Simulation summary

r²SCAN+rVV10 run on triclinic Ga2GeO5 (P-1, triclinic) finished: mean atomic volume = 10.4 Å³/atom
r²SCAN run on Gd3AlO6 (Cmc21) finished: phonon mean free path at 50% cumulative lattice thermal conductivity at room temperature (BTE, r2SCAN) = 58.1 nm, fractional four-phonon contribution to the inverse lifetime of heat-carrying phonons at room temperature from Boltzmann transport theory at the r2SCAN level = 6.0 %
r²SCAN+rVV10 run on tetragonal MgB2 (I41/amd, tetragonal) finished: mean atomic volume = 9.3 Å³/atom [experiment: MgB2 (P6/mmm): volume 9.68 Å³/atom (diffraction)]
phonons alone in PBEsol, at 300 K run on LiCuGe (P-6m2) finished: electron mean free path λ (300 K) = 10.6 nm
r²SCAN+rVV10 run on orthorhombic Mg2CdSe3 (Cmc21, orthorhombic) finished: formation energy per atom = -1.21 eV atom⁻¹
r²SCAN+DMFT at 600 K with a fixed double counting run on tetragonal HoFeB (P4/nmm, tetragonal) (remark: 4f levels left out) finished: visible light transmittance of a 10 nm metal film (DMFT) = 25 %, band gap in the paramagnetic state (DMFT optics) = 0.0 eV, ratio of DMFT to DFT optical spectral weight up to 0.5 eV = 84 %, α_DMFT(λ = 5000 nm) = 34.6 per μm, reflectivity at 5000 nm (DMFT) = 90 %, share of incident solar energy absorbed by a flat surface in DMFT = 45.2 %
r²SCAN+rVV10 run on tetragonal In2AlSb3 (I-4m2, tetragonal) finished: LTC in the direction of easiest heat flow at room temperature from the phonon Boltzmann equation at the r2SCAN level = 13.62 W/mK
r²SCAN run on MgTaIr2 (I4/mmm) finished: net magnetization = 0.00 μB per atom
r²SCAN run on Mg2Zn3SeS4 (Cmc21) finished: B0 = 68 GPa
r²SCAN run on CuNiSbS3 (P212121) finished: r2SCAN λep at a hole doping of 0.1 h⁺/atom = 0.41, logarithmic average frequency of the Eliashberg function α²F(ω) from r2SCAN with 0.1 doped holes per atom = 13.3 meV, anisotropic Tc at a doping of 0.1 holes per atom (r2SCAN) = 0.7 K, superconducting critical temperature Tc at a hole concentration of 0.1 per atom in r2SCAN = 0.6 K
r²SCAN run on BiMoO4 (P-1) finished: G-modulus = 47 GPa, E-modulus = 117 GPa
r²SCAN+U run on orthorhombic CaMgFe2Ti4O12 (Immm, orthorhombic) finished: crystal density = 4.46 g/cc, decomposition energy (negative if stable) = 42 meV atom⁻¹
r²SCAN run on tetragonal Mg2MnPd6 (P42/mnm, tetragonal) finished: B0 = 137 GPa
HSE06 run on wurtz-stannite Li2CdGeO4 finished: theoretical band gap = 4.20 eV
HSE06 run on ilmenite-type KSbO3 finished: theoretical direct band gap = 4.56 eV, theoretical band gap in the presence of spin-orbit coupling = 4.38 eV
r²SCAN run on trigonal TiNi3Al2 (P-3m1, trigonal) finished: B0 = 179 GPa
r²SCAN run on Mo2C (Pbcn) finished: mean atomic volume = 12.4 Å³/atom
isotropic Eliashberg theory in r²SCAN run on rhombohedral Hf4TiC5 (R-3m, rhombohedral) finished: r2SCAN superconducting transition temperature from isotropic Eliashberg theory = 0.0 K
Boltzmann equation in r²SCAN run on trigonal LiAsTeO6 (P-31c, trigonal) finished: fraction of the phonon thermal conductivity carried by interband tunneling at room temperature (r2SCAN BTE) = 4.22 %, max/min LTC anisotropy at room temperature (DFT-r2SCAN + BTE) = 6.10, lattice contribution to the thermal conductivity along the least conducting axis at room temperature, calculated by solving the BTE with the r²SCAN functional = 1.89 W/mK, mean phonon Γ/ω (r2SCAN, 300 K) = 7.7 %, r²SCAN-calculated mean κph at room temperature = 8.32 W/mK
r²SCAN's bands fitted to HSE06's (with spin-orbit coupling) run on beta-GaSe (P63/mmc, hexagonal) finished: HSE06+SOC band gap of the bands used = 1.72 eV
HSE06 run on orthorhombic Sr2ZnS3 (Pnma, orthorhombic) finished: theoretical band gap = 3.37 eV
G0W0 from r²SCAN run on orthorhombic KSi3As3 (Pbam, orthorhombic) finished: theoretical G₀W₀ quasiparticle gap to which the spectrum is aligned = 2.39 eV, theoretical G0W0 band gap = 2.39 eV
r²SCAN run on Ti2VO5 (C2/c) finished: crystal density = 4.46 g/cc, decomposition energy (negative if stable) = 5 meV atom⁻¹, cohesive energy of the solid = 6.64 eV atom⁻¹
r²SCAN run on hexagonal Zr5Al3C (P63/mcm, hexagonal) finished: mean atomic volume = 18.7 Å³/atom
HSE06 run on triclinic CaEuTbNbO6 (P-1, triclinic) (remark: 4f levels left out) finished: theoretical direct band gap = 1.49 eV
r²SCAN+rVV10 run on (102) tetragonal MgGa2SnAs4 surface (I-42m, tetragonal) finished: specific surface energy = 0.79 J m-2
HSE06 run on CuCrO2 (P63/mmc) finished: phonon mean free path at 50% cumulative lattice thermal conductivity at room temperature (BTE, HSE06) = 209.7 nm, Γ_4ph/Γ_total of heat-carrying modes (300 K, BTE, HSE06) = 9.8 %
r²SCAN+rVV10 run on cubic ZrNi4Zn (F-43m, cubic) finished: net magnetization = 0.00 μB per atom
r²SCAN run on CsCl-type MgRh (Pm-3m, cubic) finished: crystal density = 7.16 g/cc, decomposition energy (negative if stable) = -59 meV atom⁻¹, cohesive energy of the solid = 4.04 eV atom⁻¹, Fermi-level density of states = 0.45 per eV per atom
r²SCAN run on (10-12) hexagonal YGa2 surface (P6/mmm, hexagonal) finished: work function φ = 3.54 eV
r²SCAN run on ZnGaPS (R3m) (remark: with a line 98% as strong at 308 cm⁻¹) finished: frequency of the most intense infrared-active mode = 375 cm⁻¹
r²SCAN+rVV10 run on Mg2ZnO3 (Immm) finished: crystal density = 4.79 g/cc, decomposition energy (negative if stable) = 23 meV atom⁻¹, cohesive energy of the solid = 4.86 eV atom⁻¹